First-principles data

## Al2 Ga1 P3 in No. 9
SevenNet-l3i5+D3(BJ) (machine-learned potential) results
V/N: 20.2 A^3/atom

## As2 O6 Pb1 in No. 162
DFT (PBE) results
V/N: 13.6 A^3/atom

## A15 triniobium tin in No. 223
PET-OMat-S (machine-learned potential) results
V/N: 18.9 A^3/atom
experimental value: volume = 18.49 Å³/atom (diffraction)

## InGa4Al3Sb6As2 in Pm
DFT (PBEsol) results
V/N: 27.9 A^3/atom

## F8 Mg3 Zn1 in No. 71
SevenNet-l3i5+D3(BJ) (machine-learned potential) results
V/N: 11.3 A^3/atom

## S1 Se3 Si2 in No. 1
PBE+D3(BJ) results
V/N: 26.4 A^3/atom

## As1 O1 Y1 Zn1 in No. 129
SevenNet-l3i5 (machine-learned potential) results
V/N: 17.7 A^3/atom

## Al2InGaO6 in R3
rVV10 results
V/N: 10.1 A^3/atom

## Au1 Pd2 Sn2 in No. 156
DFT (PBEsol) results
V/N: 19.2 A^3/atom

## Hf1 O8 Ti3 in No. 21
SevenNet-0 (machine-learned potential) results
V/N: 12.4 A^3/atom

## Al4 Co1 Cu2 Pt1 in No. 25
DFT (PBE) results
V/N: 13.3 A^3/atom

## Al12As9Sb2P in Pm
PET-MAD-S 1.6 (machine-learned potential) results
V/N: 23.7 A^3/atom

## Ce1 Co2 Si2 in No. 139
DFT (r2SCAN) results
V/N: 14.9 A^3/atom
experimental value: volume = 15.34 Å³/atom (diffraction)

## zinc-blende beryllium telluride
DFT (PBE) results
V/N: 22.7 A^3/atom

## Br4 N4 Nb3 Ta1 in No. 156
DFT-LDA results
V/N: 16.6 A^3/atom

## Na4 Nb3 O12 Ta1 in No. 229
DFT-LDA results
V/N: 12.0 A^3/atom